Computed values

vdW-DF3-opt2 gives Sn3Lu5 in P6_3/mcm a V/N of 25.8 Å³/atom.
PBE gives Heusler Co2FeGe in Fm-3m a V/N of 11.8 Å³/atom.
r2SCAN+rVV10 gives skutterudite rhodium triantimonide a V/N of 24.9 Å³/atom. Experimentally, it has a volume of 24.59 Å³/atom (diffraction).
vdW-DF2 gives potassium iodide (KI) in Fm-3m a V/N of 45.9 Å³/atom. As measured, it has a volume of 44.09 Å³/atom (diffraction).
r2SCAN+D3 gives α-CoI2 in P-3m1 (remark: D3 may have made this false) a V/N of 30.8 Å³/atom.
LDA gives InSb2Se4Br in C2/m a V/N of 25.9 Å³/atom. In the lab, it shows a volume of 27.35 Å³/atom (293 K, diffraction).
PBE0 gives L12 ScPt3 in Pm-3m a V/N of 15.7 Å³/atom. When ScPt3 (Pm-3m) is measured, the volume is 15.45 Å³/atom (diffraction).
r2SCAN0 predicts that α-hexaboron monoxide has a V/N of 7.2 Å³/atom. Experimentally, it has a volume of 7.37 Å³/atom (diffraction).
r2SCANh predicts that Ca2CuO3 in Immm has a V/N of 12.4 Å³/atom. As measured, it has a volume of 12.56 Å³/atom (diffraction).
OFR2 predicts that full-Heusler TiRu2Si has a V/N of 13.1 Å³/atom.
revPBE+D3 gives LaB6 in Pm-3m a V/N of 10.0 Å³/atom. Measurements on LaB6 (Pm-3m) find a volume of 10.26 Å³/atom (diffraction).
r2SCAN gives Cs2Sb in Pnma a V/N of 49.6 Å³/atom. In experiments on it, the volume is 46.27 Å³/atom (diffraction).